Simulation summary

With PBEsol, we obtain for La<sub>2</sub>PdPtAl<sub>2</sub>N<sub>2</sub> (P2<sub>1</sub>/m) (fixed La<sub>2</sub>PdPtGa<sub>2</sub>N<sub>2</sub> cell) a calculated VBM–CBM gap of 0.00 eV.

Calculations on GaIn<sub>3</sub>AlN<sub>5</sub> (R3m) with r²SCAN+D3(BJ)-ATM yield a direction-averaged hole mass m<sub>h</sub> (harmonic mean) of 0.235 m_0.

With PET-OMat-S (machine-learned potential), we obtain for GdScPb (I4/mmm) a formation energy from the elements of -0.46 eV/atom.

With LDA, we obtain for Ti<sub>2</sub>ZrS<sub>2</sub>Se<sub>4</sub> (P3m1) a density of states within about 0.2 eV of the Fermi energy of 0.470 states/eV per atom.

With PBEsol+SOC, we obtain for NpCl4 (I41/amd) a maximum local spin moment of 2.756 μ_B and a largest single-atom μ<sub>orb</sub> (magnitude) of 3.614 μ_B.

Calculations on Pb<sub>2</sub>HgO<sub>2</sub>Cl<sub>2</sub> (C2/m) with PBEsol yield a formation energy from the elements of -1.03 eV/atom.

Calculations on Hg<sub>2</sub>CdTe<sub>3</sub> (P-3m1) (fixed Hg<sub>2</sub>ZnTe<sub>3</sub> cell) with HISS yield a density of states within about 0.2 eV of the Fermi energy of 0.390 states/eV per atom.

With SCAN, we obtain for Bi2Ir2O7 (Fd-3m) a density of states within about 0.4 eV of the Fermi energy of 0.332 states/eV per atom.

With MACE-MPA-0 (machine-learned potential), we obtain for W2Ta3Ni (P4/mmm) a cell volume per atom of 16.3 Å3/atom.

Calculations on MnCo<sub>3</sub>Ni<sub>2</sub> (Amm2) with PBEsol yield a cell volume per atom of 10.2 Å3/atom.

With TM, we obtain for ZrB<sub>12</sub> (Fm-3m) a cell volume per atom of 7.6 Å3/atom. Experiment gives ZrB12 (Fm-3m) a volume of 7.82 Å³/atom (293 K, diffraction).

With LDA, we obtain for Sn<sub>4</sub>SSe<sub>3</sub> (C2/m) (uniaxially strained by -1.6% along [001]) a cell volume per atom of 25.5 Å3/atom.

Calculations on SiF<sub>4</sub> (C2/c) ((001) biaxial strain, ε = +1%) with r²SCAN+D3(BJ) (remark: doubtful) yield a direction-averaged hole mass m<sub>h</sub> (harmonic mean) of 6.935 m_0.

With r2SCAN, we obtain for Co<sub>7</sub>Au (Fm-3m) (fixed Co<sub>7</sub>Cu cell) a mean nearest-neighbour distance of 2.488 Å and a mean distance d<sub>avg</sub> of the 12 nearest atoms from the Au site of 2.488 Å.

Calculations on A15 Mo<sub>3</sub>Ge (at a pressure of 6 GPa) with r2SCAN (remark: doubtful) yield a density of states within about 0.2 eV of the Fermi energy of 0.487 states/eV per atom.

With MACE-MPA-0 (machine-learned potential), we obtain for CoCuAl<sub>4</sub> (C2/m) a formation energy from the elements of -0.22 eV/atom.

Calculations on ZrWSe<sub>4</sub> (P2/m) with LDA yield a density of states within about 0.2 eV of the Fermi energy of 0.565 states/eV per atom.

Calculations on TlHF<sub>2</sub> (P6<sub>3</sub>/mmc) with TASK yield a conduction-band effective mass of 0.70 m_0.

With HSE06+D3(BJ), we obtain for Hf<sub>3</sub>TiO<sub>8</sub> (Pm-3m) a calculated VBM–CBM gap of 3.11 eV.

With r2SCAN, we obtain for Ti<sub>3</sub>Ru<sub>4</sub>Zn (R-3m) a density of states within about 0.2 eV of the Fermi energy of 0.583 states/eV per atom.

Calculations on CH<sub>2</sub>ClI (Pna2<sub>1</sub>) (at a pressure of 2 GPa) with rVV10 yield a cell volume per atom of 17.0 Å3/atom. When CH2ClI (Pna21) at ambient pressure is measured, the volume is 20.71 Å³/atom (180 K, diffraction).

With LDA, we obtain for Si<sub>3</sub>Ge<sub>7</sub> (I-4m2) (remark: doubtful: it includes the strain energy of another functional's geometry) a formation energy from the elements of 0.01 eV/atom.

With PBEsol, we obtain for ZrRuSb (P31m) a cell volume per atom of 18.7 Å3/atom.

With r2SCAN, we obtain for Mn5Si3-type Y<sub>5</sub>Si<sub>3</sub> a density of states within about 0.4 eV of the Fermi energy of 0.558 states/eV per atom.